In experiments on unstrained ZnO (P63mc), the volume is 11.90 Å³/atom (293 K, diffraction). According to r²SCAN, B1 zinc oxide (+0.75% [001] uniaxial strain) has a volume of 9.7 Å^3/atom.
At the vdW-DF3-opt2 level, SrMg5 (P6/mmm) shows a bulk modulus of 30 GPa.
At the HSE06+D3 level, monoclinic C16H11BrO (P21/c) shows a cell parameter a of 9.143 Å, a b of 8.175 Å, a c-axis lattice parameter of 17.61 Å, a ρ of 1.615 g/cm³, an average distance from each atom to its closest neighbor of 1.176 Å and a lattice parameter β (conventional cell) of 110.8 degrees.
Measurements on unstrained MgAl2O4 (Fd-3m) find a volume of 9.42 Å³/atom (diffraction). At the rigid-ion Morse (force field) level, MgAl2O4 (R3m) (-2.4% uniaxial strain along [11-20]) shows a volume of 9.3 Å^3/atom.
According to PBEsol, trigonal SrMnF6 (P312) (remark: doubtful) has an electron effective mass m* of 8.12 m₀.
At the MACE-MPA-0 (machine-learned potential) level, hexagonal Pd3InSn2 (P6/mmm) shows a modulus of rigidity (Hill average) of 35.69 GPa, a polycrystalline Young's modulus (Hill) of 94.32 GPa, an elastic stiffness c11 of 139.9 GPa, an elastic stiffness c12 of 64.87 GPa, an elastic stiffness c13 of 56.16 GPa and an elastic stiffness c33 of 158.3 GPa.
At the r2SCAN+rVV10 level, cubic BaHfPb2O6 (F-43m) shows a volume of 14.7 Å^3/atom.
At the r²SCAN level, MgCd3SeTe3 (Amm2) shows a volume of 33.2 Å^3/atom.
At the PET-OMat-S (machine-learned potential) level, rhombohedral Ta3WS6 (R3) shows a modulus of rigidity (Hill average) of 42.05 GPa, a polycrystalline Young's modulus (Hill) of 113.8 GPa, an elastic stiffness c11 of 146.3 GPa, an elastic stiffness c12 of 102.9 GPa, an elastic stiffness c13 of 126.2 GPa and an elastic stiffness c33 of 194.7 GPa.
At the PBEsol level, W (Fd-3m) (+0.75% biaxial strain in the (001) plane) shows a DOS within ~0.2 eV of EF of 1.368 states/eV per atom, an elastic strain energy of 0.865 meV/atom and an average of the two in-plane principal stresses (tension taken as positive) of 1.283 GPa.
At the HSE06+D3(BJ) level, triclinic C4N5S3 (P-1) ((100) biaxial strain, ε = +1%) shows a calculated VBM–CBM gap of 0.00 eV.
At the mBJ+SOC level, tetragonal Al2Te3 (aluminum telluride) (I41md) shows a hole effective mass (harmonic mean over directions) of 0.483 m₀.
At the HSE06 level, pyrite-type SiN2 (+2.4% biaxial strain parallel to (001), zero out-of-plane strain) shows a calculated VBM–CBM gap of 6.49 eV.
According to optPBE-vdW, orthorhombic Mg4Pd3Cu (Cmcm) has a DOS within ~0.4 eV of EF of 0.351 states/eV per atom.
At the r2SCAN+rVV10 level, trigonal PtRhNi (P3m1) shows a DOS within ~0.2 eV of EF of 1.124 states/eV per atom, a spin polarization ratio near the Fermi energy of -41.29 % and a highest spin moment of any atom of 1.091 μB.
At the PBEsol level, CuNiO2 (Pmmm) shows a DOS within ~0.4 eV of EF of 0.555 states/eV per atom.
According to GW (G₀W₀@r2SCAN), tetragonal Rb2TeO2F4 (I4/m) (-2.25% [100] uniaxial strain) has an onset of the high-absorption region (α ≥ 10/μm) of 8.416 eV, a reflectivity R(λ = 589 nm) of 3.177 %, a refractive index at 589 nm of 1.434, a k (589 nm) of 0.000, a refractive index at 193 nm of 1.514 and a k (193 nm) of 0.000.
At the PBEsol level, rhombohedral Pb7SSe4Te2 (R-3m) (+1.6% [11-20] uniaxial strain) (remark: doubtful: the gap is so narrow that the bands may be inverted) shows a hole effective mass (harmonic mean over directions) of 0.106 m₀.
According to MACE-MPA-0 (machine-learned potential), rhombohedral Be2Zn3S3Te2 (R3m) (remark: without LO-TO splitting) has a highest optical phonon frequency at Γ of 526 cm⁻¹.
At the PET-MAD-S 1.6 (machine-learned potential) level, Fr2PtF6 (Fm-3m) shows a modulus of rigidity (Hill average) of 15.35 GPa, a polycrystalline Young's modulus (Hill) of 38.92 GPa, an elastic stiffness c11 of 44.15 GPa, an elastic stiffness c12 of 19.84 GPa, an elastic stiffness c44 of 17.94 GPa and a Poisson's ratio νH in the Hill approximation of 0.268.
At the PET-OMAD-S (machine-learned potential) level, cubic Cs2RbSbF6 (Fm-3m) shows a volume of 22.7 Å^3/atom.
At the r²SCAN level, monoclinic Li4Hf2Se5S (Pm) (remark: doubtful: it includes the strain energy of another functional's geometry) shows a formation energy from the elements of -1.56 eV/atom.
According to PBEsol, triclinic AlInGa2PSb3 (P1) (83% unlike-species pairs, P1 ordering) has a configurational energy (Pm ordering taken as zero) of -3.882 meV/atom.
According to AK13, SrFeSb2O6 (R3) has a highest spin moment of any atom of 3.702 μB.